1. SrAu2ZnGa (space group I-4m2): r2SCAN average volume per atom 21.6 Å^3/atom
2. MgPd$_{12}$Ga$_{3}$ (space group P4/mmm): r2SCAN average volume per atom 14.8 Å^3/atom
3. Y$_{3}$MgAgAu$_{2}$In$_{2}$ (space group Amm2): r2SCAN average volume per atom 22.8 Å^3/atom
4. ScFe$_{4}$B$_{4}$ (space group P4$_{2}$/n): r2SCAN average volume per atom 10.1 Å^3/atom
5. C3H3Br2Cu2N3 (space group P63mc): r2SCAN+rVV10 average volume per atom 13.9 Å^3/atom; vs experimental value: volume = 14.46 Å³/atom (150 K, diffraction)
6. AgCuFe$_{2}$O$_{4}$ (space group P$\bar{6}$m2): r2SCAN+U average volume per atom 11.9 Å^3/atom
7. Nb$_{4}$Fe$_{2}$N (space group Fd$\bar{3}$m): r2SCAN average volume per atom 14.2 Å^3/atom
8. Y$_{3}$Mg$_{3}$AuAl$_{2}$ (space group P$\bar{6}$2m): r2SCAN average volume per atom 23.3 Å^3/atom
9. BaGdAgFeO$_{5}$ (space group P4mm): r2SCAN+U average volume per atom 14.0 Å^3/atom
10. YCoCuSi2 (space group I-4m2): r2SCAN average volume per atom 15.2 Å^3/atom
11. BaLa$_{2}$P (space group R3m): r2SCAN+rVV10 average volume per atom 39.8 Å^3/atom
12. Ra₂CdWO₆ (space group Fm3̄m): r2SCAN average volume per atom 15.1 Å^3/atom